First-principles data

[revTPSS] diiridium trisulfide in Pbcn: volume = 15.7 Å³ per atom
[r2SCAN] Ba(IO3)2·H2O in C2/c: lattice constant a = 13.220 Å, lattice constant b = 8.024 Å, lattice constant c = 9.031 Å, cell angle β = 131.30 degrees [experiment: b = 7.981 Å (single crystal, 295 K, single-crystal X-ray diffraction, on the paper's own axes)]
[optB88-vdW] K₃B₆O₁₀Br in R3m: lattice constant a = 10.157 Å, lattice constant c = 8.803 Å [experiment: a = 10.115, c = 8.859 Å (293 K, diffraction)]
[HSE06] PdAg₂O₂ in Immm: theoretical least direct gap = 2.23 eV
[BEEF-vdW] cementite (Fe3C) in Pnma: lattice constant a = 5.082 Å, lattice constant b = 6.721 Å, lattice constant c = 4.512 Å [experiment: a = 5.085, b = 6.736, c = 4.514 Å (20 K, diffraction, on the paper's own axes)]
[RPBE] potassium triniobate in Cmcm (remark: without LO-TO splitting): highest zone-center phonon frequency = 947 cm⁻¹
[revPBE+D3] ZnTe in F-43m: theoretical band gap = 1.46 eV [experiment: band gap = 2.39 eV (2 K)]
[optB88-vdW] chromous fluoride in P2₁/c: lattice constant a = 3.631 Å, lattice constant b = 4.645 Å, lattice constant c = 5.506 Å, cell angle β = 121.29 degrees [experiment: a = 3.505 Å (diffraction cell quoted from ICSD 31827, on the paper's own axes)]